## V in Im-3m, -1.5% uniaxial strain along [111]
BLYP results
remark: doubtful: the average over energy may be far from the value at the Fermi level itself, and can even change the other way
near-Fermi-level density of states (DOS, window half-width ≈ 0.2 eV): 1.915 states/eV per atom

## LaPt3Ga4 in P4/mmm
PBEsol results
near-Fermi-level density of states (DOS, window half-width ≈ 0.2 eV): 0.468 states/eV per atom

## orthorhombic ordered Al0.5In0.5Sc in Cmcm, #63
WC results
near-Fermi-level density of states (DOS, window half-width ≈ 0.2 eV): 0.583 states/eV per atom

## FeCo4 in R-3m
PBEsol results
near-Fermi-level density of states (DOS, window half-width ≈ 0.2 eV): 1.090 states/eV per atom
degree of spin polarisation around E_F: -58.32 %
isotropic shear modulus μ (Hill approximation): 91.78 GPa
aggregate Young's modulus Y (VRH): 242.7 GPa
single-crystal elastic constant C11: 393.4 GPa
single-crystal elastic constant C12: 156.1 GPa

## rhombohedral InAu2Sb in R-3m, #166, uniaxial strain ε = +0.8% along [1-100]
HSEsol results
near-Fermi-level density of states (DOS, window half-width ≈ 0.2 eV): 0.378 states/eV per atom
Fermi velocity averaged over the Fermi surface: 12.48 10⁵ m/s
strain-induced change in total energy: -0.140 meV atom⁻¹
uniaxial stress (tension positive): -0.368 GPa

## trigonal RuCu2Ag in P3m1, #156
LDA results
near-Fermi-level density of states (DOS, window half-width ≈ 0.2 eV): 0.828 states/eV per atom
Fermi velocity averaged over the Fermi surface: 4.191 10⁵ m/s

## rhombohedral LuNiF6 in R-3, #148
TM results
near-Fermi-level density of states (DOS, window half-width ≈ 0.2 eV): 0.506 states/eV per atom
degree of spin polarisation around E_F: 100 %
largest on-site spin moment: 0.915 μ_B

## orthorhombic NiP2 in Pnnm, #58
r²SCAN results
near-Fermi-level density of states (DOS, window half-width ≈ 0.2 eV): 0.206 states/eV per atom
isotropic shear modulus μ (Hill approximation): 99.16 GPa
aggregate Young's modulus Y (VRH): 244.5 GPa
total energy with respect to the pyrite-type structure: -12.15 meV atom⁻¹
isotropic Poisson ratio (VRH): 0.233
longitudinal acoustic velocity (polycrystalline average): 7.637 km/s

## orthorhombic Zr3Nb3Ir2 in Pmm2, #25
optB88-vdW results
near-Fermi-level density of states (DOS, window half-width ≈ 0.2 eV): 0.866 states/eV per atom

## rhombohedral Mn2Nb5 in R-3m, #166
AM05 results
near-Fermi-level density of states (DOS, window half-width ≈ 0.2 eV): 0.820 states/eV per atom

## CuMgAs in P63mc
r²SCAN results
near-Fermi-level density of states (DOS, window half-width ≈ 0.2 eV): 0.062 states/eV per atom

## tetragonal Rh2PdAl in I4/mmm, #139, lattice parameters set to Rh2PdSn values
OFR2 results
near-Fermi-level density of states (DOS, window half-width ≈ 0.2 eV): 1.412 states/eV per atom
Fermi velocity averaged over the Fermi surface: 2.021 10⁵ m/s

## MgPtH4 in Immm
PBEsol results
near-Fermi-level density of states (DOS, window half-width ≈ 0.2 eV): 0.011 states/eV per atom
isotropic shear modulus μ (Hill approximation): 24.38 GPa
aggregate Young's modulus Y (VRH): 61.21 GPa
isotropic Poisson ratio (VRH): 0.256
longitudinal acoustic velocity (polycrystalline average): 3.376 km/s
isotropic aggregate V_S: 1.935 km/s

## hexagonal ZrN in P-62m, #189
r²SCAN results
near-Fermi-level density of states (DOS, window half-width ≈ 0.2 eV): 0.662 states/eV per atom
intraband plasma frequency ω_p (isotropic average): 3.652 eV
Drude plasma frequency for light polarized in the basal plane: 3.031 eV
c-axis Drude plasma frequency: 4.650 eV
ρ_0λ averaged over transport directions: 11.99 10⁻¹⁶ Ω m²
basal-plane resistivity scaling figure of merit (ρ_0λ): 17.70 10⁻¹⁶ Ω m²
experiment: ZrN (Fm-3m): plasma energy 7.66 eV (film, 295 K, Drude-Lorentz fit to published optical spectra), plasma energy 8.07 eV (film, 295 K, Drude-Lorentz fit to published optical spectra)

## tetragonal VIr2Rh in P4/mmm, #123, +2% isotropic strain within the (110) plane
optB88-vdW results
near-Fermi-level density of states (DOS, window half-width ≈ 0.2 eV): 0.610 states/eV per atom
Fermi velocity averaged over the Fermi surface: 4.605 10⁵ m/s
strain-induced change in total energy: 21.76 meV atom⁻¹
average in-plane stress (σ_xx + σ_yy)/2 (tensile > 0): 11.91 GPa

## orthorhombic ZrVMo in Imma, #74
SCAN results
near-Fermi-level density of states (DOS, window half-width ≈ 0.2 eV): 1.062 states/eV per atom